Calculated properties

Compound; Space group; System; Functional; Remark; Result; experimental value
rhombohedral ordered Ge0.9Si0.1; #160; In replacing Si (In_Si), sublattice concentration 1/4; DFT (PBEsol); doubtful; "net spin magnetic moment per cell 0.256 Bohr magnetons; highest spin moment of any atom 0.013 Bohr magnetons"; -
monoclinic Ni5Pt3GeSi7; #6; -; DFT (PBE); -; volume per atom 13.7 Å^3/atom; -
hexagonal Rb3Cr2Cl9 (rubidium chromium chloride); #194; Ta replacing Cr (Ta_Cr), sublattice concentration 1/4; r2SCAN meta-GGA; -; substitution energy 0.99 eV; -
orthorhombic K2ZnTe2 (potassium zinc telluride); #72; -; PET-OMat-S (machine-learned potential); -; volume per atom 36.9 Å^3/atom; -
orthorhombic ordered Hf0.5Zr1.5CN; #65; -; r2SCAN meta-GGA; doubtful: it includes the strain energy of another functional's geometry; E_mix (ref. HfZr3N4 and HfZr3C4, both Cmmm) -51.56 meV/atom; -
tetragonal FeNi6Sb (iron nickel antimonide); #123; neutral Sb on the Fe site (Sb_Fe), pure-element reservoirs, 32-atom supercell; DFT (PBEsol); -; E_f -0.32 eV; -
rhombohedral Zr2CO; #166; neutral vacant C site (Vac_C), pure-element reservoirs, 28-atom supercell; DFT (PBEsol); -; E_f 2.84 eV; -
trigonal PtNiTe2 (platinum nickel telluride); #164; (10-10) facet, thickness t = 10.8 Å; DFT (PBE); -; vacuum work function 4.66 eV; -
monoclinic ordered Cs2Sn0.5Ge0.5I0.5Cl5.5; #8; -; DFT (PBEsol); -; electron band mass 0.53 m₀; -
orthorhombic Cd3S2Se; #44; (010) facet, thickness t = 12.6 Å; TPSS; -; valence band maximum below the vacuum level 5.79 eV; -
cubic hafnium silicate; #216; (110) facet, thickness t = 11.6 Å; vdW-DF-cx; doubtful: it includes the strain energy of another functional's geometry; surface energy per unit area 1.62 J/m2; -
hexagonal indium monotelluride; #187; 2D sheet, 1-layer-thick film; DFT-LDA; -; hole effective mass (harmonic mean over directions) 3.178 m₀; -
Ti3Ni3Al2; Pm; -; PW91; -; electronic density of states near the Fermi level (within about 0.4 eV) 0.973 states/eV per atom; -
rhombohedral Pd6Te5Se; #155; -; DFT (PBE); doubtful: it includes the strain energy of another functional's geometry; E_mix (ref. PdSe and PdTe, both P63/mmc) 9.636 meV/atom; -
GaSe; P63/mmc; (11-20) surface, 7.7 Å film; DFT (PBE); -; electron affinity 4.29 eV; GaSe (phase not stated): electron affinity = 3.35 eV
rock-salt chromium nitride; -; neutral vacant N site (Vac_N), Cr-rich limit, 32-atom supercell; MACE-MPA-0 (machine-learned potential); not the ground state; E_f -0.91 eV; -
monoclinic NbSnS2Se2; #6; 2D sheet, 2-layer-thick film; PBE+D3(BJ); -; "average nearest-neighbor distance 2.527 angstrom; out-of-plane distance between the outermost atoms 8.851 angstrom; mean layer spacing 5.829 angstrom"; -
rhombohedral PdPtSTe; #160; 2D sheet, 1-layer-thick film; r²SCAN+D3(BJ); doubtful; vacuum work function 5.78 eV; -
rhombohedral lithium indium oxide; #166; -; DFT (PBE); -; calculated band gap 2.42 eV; LiInO2 (I41/amd): optical gap = 4.0 eV (from a Tauc plot, at an unstated temperature, by diffuse reflectance, on a powder)
o-zirconium ruthenium phosphide; -; (010) facet, thickness t = 3.9 Å; DFT (PBEsol); -; surface energy per unit area 2.47 J/m2; -
orthorhombic ordered Hf0.2Zr0.4Ti0.4N; #71; -; DFT-LDA; doubtful: it includes the strain energy of another functional's geometry; E_mix (ref. HfZr4N5 and HfTi4N5, both Immm) 37.07 meV/atom; -
trigonal titanium dioxide; #152; neutral vacant Ti site (Vac_Ti), 27-atom simulation cell; DFT (PBE); -; "avg. 1NN radial relaxation around the defect (+ outward, − inward) -0.026 angstrom; largest displacement of a host atom 1.215 angstrom"; -
Al-Ru compound AlRu; -; slab cut parallel to the (110) plane, ~8 Å thick; DFT (PBEsol); -; electronic density of states near the Fermi level (within about 0.2 eV) 0.869 states/eV per atom; -
WN; P63mc; (10-10) surface, 5.0 Å film; DFT (PBE); doubtful; electronic density of states near the Fermi level (within about 0.4 eV) 0.813 states/eV per atom; -
sulvanite-type copper niobium sulfide; -; neutral Nb on the Cu site (Nb_Cu), 32-atom simulation cell; DFT (PBEsol); -; "net spin magnetic moment per cell 1.931 Bohr magnetons; highest spin moment of any atom 0.732 Bohr magnetons"; -
rock-salt tantalum carbide; #225; neutral vacant Ta site (Vac_Ta), 32-atom simulation cell; r2SCAN meta-GGA; -; electronic density of states near the Fermi level (within about 0.4 eV) 0.302 states/eV per atom; -
orthorhombic MgB2Si2; #58; -; LAK; -; electronic density of states near the Fermi level (within about 0.4 eV) 0.173 states/eV per atom; -
tetragonal Mg2SnPCl3; #123; -; DFT (PBE); -; electronic density of states near the Fermi level (within about 0.4 eV) 0.116 states/eV per atom; -
rhombohedral MoSeTe; #160; -; DFT-LDA; doubtful: it includes the strain energy of another functional's geometry; ΔHf -0.41 eV atom⁻¹; -
monoclinic ordered Hf0.5Zr0.5O2; #4; (100) facet, thickness t = 5.0 Å; DFT (PBEsol); -; surface energy per unit area 1.58 J/m2; -
tetragonal ordered HfVGe0.5Si0.5; #99; Mo replacing vanadium (Mo_V), sublattice concentration 1/8; DFT (PBE); doubtful: it includes the strain energy of another functional's geometry; substitution energy 0.22 eV; -
anti-K2NiF4-type Sr4Sb2O; -; -; DFT (PBEsol); -; incompressibility 45 GPa; -